1. SnGe (space group I-4m2), at 4 GPa: r2SCAN electronic density of states near the Fermi level (within about 0.2 eV) 0.381 states/eV per atom, average v<sub>F</sub> 13.35 10⁵ m/s
2. tetragonal WMoO<sub>6</sub> (tungsten molybdenum oxide) (space group P4/mmm): PBEsol (remark: doubtful) electronic density of states near the Fermi level (within about 0.2 eV) 0.102 states/eV per atom
3. cubic RePtSb (rhenium platinum antimonide) (space group F-43m): AM05 electronic density of states near the Fermi level (within about 0.2 eV) 1.544 states/eV per atom, average v<sub>F</sub> 2.607 10⁵ m/s, spin polarization ratio near the Fermi energy -9.14 %, largest local magnetic moment (spin contribution) 0.898 μB
4. oP10-FeB<sub>4</sub>, (010)-plane biaxial strain: +3%, cell clamped out of plane: PBEsol electronic density of states near the Fermi level (within about 0.2 eV) 0.327 states/eV per atom, E(ε) − E(0) 23.04 meV atom⁻¹, mean in-plane stress (negative in compression) 16.50 GPa
5. La2TiCoO6 (space group Fm-3m): PBEsol+U electronic density of states near the Fermi level (within about 0.2 eV) 0.462 states/eV per atom, spin polarization ratio near the Fermi energy -100 %, largest local magnetic moment (spin contribution) 2.678 μB [measured: La2TiCoO6 (P21/c): ordered moment = 2.88 μB (for Co, 1.5 K, neutron powder diffraction)]
6. NbRu (space group R-3m): PBE electronic density of states near the Fermi level (within about 0.2 eV) 1.234 states/eV per atom, average v<sub>F</sub> 4.401 10⁵ m/s
7. In2NAs (space group P3m1): PBE electronic density of states near the Fermi level (within about 0.2 eV) 0.196 states/eV per atom
8. monoclinic Ta<sub>2</sub>Nb<sub>3</sub>As<sub>5</sub> (tantalum niobium arsenide) (space group C2/m): r2SCAN electronic density of states near the Fermi level (within about 0.2 eV) 0.550 states/eV per atom